Q: What does PET-OMAD-S (machine-learned potential) give for C₂Ge₂TaTi₃ in Pmm2, No. 25 (under uniaxial strain of -0.8% in the [001] direction)?
A: The average volume per atom is 14 Å³/atom.

Q: What does DFT-r2SCAN give for ordered TiIn₀.₅Al₀.₅ in P4/mmm, No. 123 (biaxial ε∥ = -0.8%, (100) plane)?
A: The D(E) averaged from about 0.2 eV below to about 0.2 eV above EF is 0.748 states/eV per atom, the average electron speed at the Fermi level is 3.362 10⁵ m/s, the energy difference ΔE with respect to the unstrained lattice is 1.741 meV per atom and the mean in-plane stress σ∥ (positive = tensile) is -1.979 GPa.

Task: estimate the HISS+SOC result for K₂O in R3̄m, No. 166.
Answer: average volume per atom 27 Å³/atom
In experiments on K2O (Fm-3m), the volume is 22.22 Å³/atom (diffraction).

Task: estimate the rVV10 result for AsCaRu in P4/nmm, No. 129.
Answer: incompressibility 69 GPa

Q: What does r²SCAN+rVV10 give for C₂O₄Pb in C2/c, No. 15 (constrained to the SnC₂O₄ lattice)?
A: The calculated minimum direct band gap is 3.268 eV.

Q: What does WC give for RhSbTe in Pmn2₁, No. 31?
A: The D(E) averaged from about 0.2 eV below to about 0.2 eV above EF is 0.194 states/eV per atom.

Task: estimate the r²SCAN+SOC result for Ti2GaC in R3m (+2% uniaxial strain along [1-100], other dimensions held).
Answer: D(E) averaged from about 0.2 eV below to about 0.2 eV above EF 0.296 states/eV per atom and average electron speed at the Fermi level 4.747 10⁵ m/s

Q: What does r²SCAN+rVV10 give for ordered KZr₀.₅Ti₀.₅O₃ in Cm, No. 8 (under uniaxial strain of +1.6% in the [100] direction)?
A: The energy difference ΔE with respect to the unstrained lattice is 1.099 meV per atom and the stress along the uniaxial loading direction (positive for tension) is 1.657 GPa.

Task: estimate the r²SCAN+D3(BJ) result for TaWSSe3 in P-3m1 (at 8 GPa).
Answer: cell length a 3.261 Å, unit-cell parameter c 24.02 Å, ρ 9.510 g/cc and nearest-neighbor distance averaged over all atoms 2.490 Å

Q: What does PBE0 give for C₄Si₃ in C2/m, No. 12?
A: The calculated bandgap is 2.3 eV.

Task: estimate the DFT (LDA) result for Sr3V2O8 in R-3m (+1.5% biaxial strain in the (0001) plane).
Answer: electron effective mass m* 1.79 m₀

Task: estimate the DFT-PBEsol result for rutile-type O₂Zr in P4₂/mnm, No. 136.
Answer: ΔE (vs. Pbcn phase) 22.22 meV per atom

Task: estimate the MS1 result for Ca₅MgSTe₅ in Cm, No. 8 (biaxial ε∥ = -0.75%, (100) plane).
Answer: calculated minimum direct band gap 2.603 eV

Task: estimate the rev-vdW-DF2 result for MnTe₄Ti in P3̄m1, No. 164.
Answer: D(E) averaged from about 0.2 eV below to about 0.2 eV above EF 0.608 states/eV per atom, spin polarization near the Fermi level -24.06 % and maximum site-projected spin moment 2.776 μ_B

Q: What does DFT-r2SCAN give for CrGa in P4/nmm?
A: The D(E) averaged from about 0.2 eV below to about 0.2 eV above EF is 0.454 states/eV per atom, the average electron speed at the Fermi level is 3.932 10⁵ m/s, the shear modulus (VRH average) is 88.38 GPa, the Hill Young's modulus EH is 226.1 GPa, the elastic constant C11 is 285.2 GPa and the elastic constant C12 is 115.1 GPa.

Q: What does HISS give for Al₃Au₄La in P4/mmm, No. 123?
A: The average volume per atom is 20 Å³/atom.

Task: estimate the DFT-r2SCAN result for AlBZr₂ in R3̄m, No. 166.
Answer: average volume per atom 18 Å³/atom

Task: estimate the PET-OMAD-S+D3(BJ) (machine-learned potential) result for F₄HNa₅ in C2/m, No. 12.
Answer: average volume per atom 12 Å³/atom

Task: estimate the DFT-r2SCAN result for HfPt₄Sb₄Ti₂ in Ama2, No. 40.
Answer: average volume per atom 22 Å³/atom

Q: What does DFT-PBEsol give for CoCu₃Ni in Cm, No. 8 (shear strain of +5.4% between the [001] and [010] directions)?
A: The D(E) averaged from about 0.4 eV below to about 0.4 eV above EF is 0.704 states/eV per atom, the spin polarization near the Fermi level is -47.64 %, the maximum site-projected spin moment is 1.637 μ_B, the energy difference ΔE with respect to the unstrained lattice is 11.56 meV per atom and the τ is 6.256 GPa.

Q: What does rVV10 give for C5H5FIN in P21/m (at 4.5 GPa)?
A: The average volume per atom is 11 Å³/atom.

Q: What does BEEF-vdW give for SSe₅SnZr₂ in Cm, No. 8 (biaxial ε∥ = +0.8%, (001) plane)?
A: The calculated minimum direct band gap is 0.571 eV.

Task: estimate the DFT-HSE06 result for CsHgRbTe in P4̄3m, No. 215.
Answer: energy relative to the ordered F4̄3m structure -6.197 meV per atom

Q: What does DFT-r2SCAN give for Pb2NbSnO6 in P4/mmm?
A: The heat of formation is -1.9 eV/atom.

Task: estimate the DFT-PBEsol result for AlB₄NP₄ in R3m, No. 160 (10 GPa).
Answer: average volume per atom 11 Å³/atom

Task: estimate the SCAN result for AgCdF₃ in Pm3̄m, No. 221.
Answer: average volume per atom 16 Å³/atom

Q: What does DFT-r2SCAN give for LiMgPtBi in F-43m?
A: The average volume per atom is 18 Å³/atom.

Task: estimate the DFT-HSE06 result for Al₂Ni in Fm3̄m, No. 225 (constrained to the PdAl₂ lattice).
Answer: D(E) averaged from about 0.2 eV below to about 0.2 eV above EF 0.367 states/eV per atom and maximum site-projected spin moment 0.000 μ_B

Q: What does DFT-r2SCAN give for GePbSn₂ in I4̄2d, No. 122 (under uniaxial strain of +0.75% in the [001] direction)?
A: The D(E) averaged from about 0.2 eV below to about 0.2 eV above EF is 0.078 states/eV per atom, the energy difference ΔE with respect to the unstrained lattice is 0.223 meV per atom and the stress along the uniaxial loading direction (positive for tension) is 0.321 GPa.

Q: What does MS0 give for Al₂CrMnPt₄ in P4mm, No. 99?
A: The D(E) averaged from about 0.4 eV below to about 0.4 eV above EF is 0.438 states/eV per atom and the maximum site-projected spin moment is 3.907 μ_B.

Task: estimate the DFT-HSE06 result for BiCl₆InRb₂ in R3, No. 146.
Answer: calculated minimum direct band gap 2.979 eV

Q: What does SOGGA give for Fe₂NiPd₃Pt₂ in Amm2, No. 38 (under uniaxial strain of -3% in the [010] direction)?
A: The D(E) averaged from about 0.2 eV below to about 0.2 eV above EF is 1.017 states/eV per atom, the spin polarization near the Fermi level is -34.88 %, the maximum site-projected spin moment is 2.895 μ_B and the stress along the uniaxial loading direction (positive for tension) is -10.04 GPa.